Calculated properties

compound; symmetry; case; observed; functional; remark; result
O5Pr2S2Zr2; I4/mmm; -3% equibiaxial strain in (001); -; DFT (PBEsol); -; net spin moment 0.36 μB/atom
Cs3RhF6; R-3; -; -; GAM; doubtful; electron effective mass 3.02 m_e
Ni3Ta4; P6/mmm; -; -; HSE06 hybrid DFT; -; "density of states N(E) averaged over approximately EF ± 0.2 eV 0.656 states/eV per atom; Hill-averaged shear modulus GH 129.0 GPa; E_VRH 325.4 GPa; single-crystal elastic constant C11 433.9 GPa; single-crystal elastic constant C12 120.2 GPa; single-crystal elastic constant C13 126.8 GPa"
ordered Hf0.5Ti0.5NiGe2; P4mm; -; -; r2SCAN meta-GGA; -; theoretical band gap 0.00 eV
AgGaS2; R-3m; applied [11-20]–[1-100] shear of +0.75%; unstrained AgGaS2 (I-42d): band gap = 2.56 eV; GW (G0W0 from r²SCAN); -; theoretical lowest direct band-gap energy E_dir 2.439 eV
CrIn2Se2S2; Imma; spins ferromagnetic; -; r2SCAN meta-GGA; -; "density of states N(E) averaged over approximately EF ± 0.4 eV 0.289 states/eV per atom; spin polarisation near the Fermi level 36.55 %; largest on-site spin moment 3.380 μB"
Cu2Gd2In; P4/mbm; -; ordered moment = 7 μB (for Gd, 2 K, saturation magnetisation per Gd); r2SCAN meta-GGA; -; "single-crystal elastic constant C33 97.48 GPa; single-crystal elastic constant C44 50.20 GPa; largest on-site spin moment 7.250 μB; Poisson's ratio νH in the Hill approximation 0.291; longitudinal acoustic velocity (polycrystalline average) 3.793 km/s; polycrystalline shear wave velocity 2.060 km/s"
FPS3; Pc; -; -; HLE17; -; theoretical lowest direct band-gap energy E_dir 2.775 eV
Be3HgS4; P-43m; in the unit cell of Be3HgSe4; -; HSE06 hybrid DFT; -; electron effective mass 0.21 m_e
Cu3Ge; Pm-3m; -; -; r2SCAN meta-GGA; -; mean atomic volume 12.5 Å³/atom
Co5Ir4Ni; P-6m2; -; -; PBEsol+DMFT; -; "largest local d moment surviving at long times in the paramagnet 0.892 μB; largest instantaneous d-shell moment m_inst 1.663 μB; quasiparticle mass enhancement 2.061"
Au3Sr; R-3m; -; -; DFT (PBEsol); -; lowest optical-branch frequency at the BZ center (negative for an imaginary mode) 37.58 cm⁻¹